DFT results

We ran PBE+D3(BJ) on PbSnAs₂ [R3m] (at a pressure of 1 GPa) and found that its cell length a is 4.136 angstrom, its c-axis lattice parameter is 26.35 angstrom, its calculated density is 6.072 g/cm^3, its mean NN distance is 2.653 angstrom, its d_min(Pb–first shell) is 2.773 angstrom and its largest Pb–ligand distance in the first coordination shell is 2.773 angstrom.
We ran WC on ordered GaAs₀.₅Sb₀.₅ [P3m1] and found that its single-crystal elastic constant C44 is 26.58 GPa, its ν_VRH is 0.263, its theoretical Vickers hardness (Hv, empirical model) is 4.909 GPa, its longitudinal sound velocity vl (polycrystalline) is 4.351 km/s, its S-wave velocity of the polycrystalline material is 2.469 km/s and its Debye temperature ΘD from the average sound velocity is 275.3 K.
When a 2D slab of SnPtS₂Se₂ (under an in-plane biaxial strain of -1.2%) is calculated with RPBE (remark: doubtful), the electron affinity χ is 4.76 eV.
When Co₄Mn₃Al [Im3̄m] is calculated with PBEsol, the calculated density is 8.008 g/cm^3, the mean NN distance is 2.433 angstrom, the cell length a is 5.618 angstrom and the Co-site bond length averaged over the 8 nearest neighbours is 2.433 angstrom.
As measured, NbN (hexagonal epsilon-NbN, P63/mmc) has a bulk modulus of 373.3 GPa (ceramic, 300 K, ultrasonic interferometry). When NbN [I4₁md] is calculated with PBE, the incompressibility is 314 GPa.
We ran revPBE on Ga₃ScO₆ [R3] and found that its calculated VBM–CBM gap is 3.54 eV.
When WNbCo4 [F-43m] is calculated with MACE-MPA-0 (machine-learned potential), the ΔEf is -0.06 eV/atom.
We ran PBEsol on ScInSi₂O₇ [C2] (+1.5% shear, axes [010] and [001]) and found that its conduction-band effective mass is 0.52 m₀.
When Ba₂FeNbO₆ [P4/mmm] (biaxial ε∥ = +2%, (001) plane) is calculated with PW91, the calculated VBM–CBM gap is 0.00 eV.
When LiInO2 [R-3m] is calculated with PBE, the incompressibility is 94 GPa.
We ran MACE-MPA-0 (machine-learned potential) on GeScSbTe₄ [I4̄m2] (+1.5% axial strain along [001] at fixed cross-section) and found that its strain energy is 1.640 meV/atom and its uniaxial stress σ (positive in tension) is 1.097 GPa.
When ordered Mo₀.₂₅W₀.₇₅S₂ [Imm2] (under biaxial strain of -3% in the (010) plane, other dimensions fixed) is calculated with PBE+D3(BJ), the hole eff. mass (directional harmonic avg.) is 0.769 m₀, the strain energy is 32.02 meV/atom and the average in-plane normal stress (+ tensile, − compressive) is -10.27 GPa.
We ran PBE+D3(BJ) on Li₃AgAuH₅ [Imm2] (remark: without LO-TO splitting) and found that its maximum zone-center phonon frequency (no LO-TO splitting) is 1290 cm⁻¹.
When tetragonal BiOBr [P4/nmm] (+1.5% axial strain along [100] at fixed cross-section) is calculated with LDA, the conduction-band effective mass is 0.37 m₀.
When Pb₃Se₂Te [P3̄m1] (biaxial ε∥ = +0.75%, (0001) plane) is calculated with GFN1-xTB (tight binding) (remark: without LO-TO splitting), the maximum zone-center phonon frequency (no LO-TO splitting) is 185 cm⁻¹.
When Sm₂Mn₂CoSi₅ [Ibam] is calculated with PBE, the ΔEf is -0.58 eV/atom.
When Mg₂BiVN₄ [I4̄m2] is calculated with PET-OMat-S (machine-learned potential) (remark: without LO-TO splitting), the maximum zone-center phonon frequency (no LO-TO splitting) is 520 cm⁻¹.
We ran vdW-DF-cx on Pd2BiAs [P-6m2] and found that its ΔEf is -0.24 eV/atom.
When LuTaO₄ [P2₁/c] is calculated with PBE, the Lu-site bond length averaged over the 7 nearest neighbours is 2.347 angstrom.
We ran HSE06 on a sheet of GeP and found that its calculated VBM–CBM gap is 2.38 eV.
When MoAg [Pm-3m] is calculated with EAM (force field) (remark: doubtful: the cell is unstable against strain in DFT), the Hill-averaged shear modulus GH is 78.68 GPa, the Hill Young's modulus EH is 210.7 GPa, the single-crystal elastic constant C11 is 291.5 GPa, the single-crystal elastic constant C12 is 181.8 GPa, the single-crystal elastic constant C44 is 100.2 GPa and the ν_VRH is 0.339.
We ran PET-OMat-S (machine-learned potential) on spinel ZnAl₂S₄ (under uniaxial strain of -0.8% in the [110] direction) and found that its strain energy is 0.484 meV/atom and its uniaxial stress σ (positive in tension) is -1.024 GPa.
We ran PBE on HgGa2S4 [Aem2] and found that its conduction-band effective mass is 0.19 m₀.
When W₃ZrS₄Se₄ [P6̄m2] (biaxial ε∥ = +1.2%, (0001) plane) is calculated with PBE+D3(BJ), the DOS near EF (about ±0.4 eV) is 0.204 states/eV per atom, the strain energy is 3.322 meV/atom and the average in-plane normal stress (+ tensile, − compressive) is 2.263 GPa.